Simulation summary

compound	space group	system	method	calculated energy band gap [eV]	observed
AgGe₂Te₃	No. 15	biaxially strained by +2% in the (010) plane	PBEsol	0.00	-
Ni₃Cd	No. 139	AFM, alternating (100) planes	PBEsol	0.00	-
C₁₈H₁₀Cl₂O₂S₂	No. 2	2 GPa	HSE06+D3	1.94	C18H10Cl2O2S2 (P-1) at ambient pressure: optical gap = 2.08 eV (295 K, optical spectroscopy)
TlSe-type TlInS2	I4/mcm	-	rev-vdW-DF2	0.87	TlInS2 (C2/c): band gap = 2.2 eV (indirect)
WGe2	I4/mmm	+2.4% biaxial strain in the (110) plane	MS-PBEl	0.00	-
ZnSnBi₂	No. 59	-	PBEsol	0.00	-
ZnSnBr6	R-3	-	DD-RSH-CAM	2.19	-
VMo₅Si₂	No. 115	-	PBEsol	0.00	-
Ba₂Ir₄In₃Ga	No. 115	-	LDA	0.00	-
HgCl₂	No. 62	+4.5% biaxial strain in (100), no Poisson relaxation	GW (G0W0 from PBE)	5.47	unstrained HgCl2 (Pnma): band gap = 4.4 eV
SiH₈	No. 119	2 GPa	GW (G0W0 from r2SCAN)	10.39	-
AuVF₆	No. 148	[0001] axis strained uniaxially by +3%	HSE06	1.94	-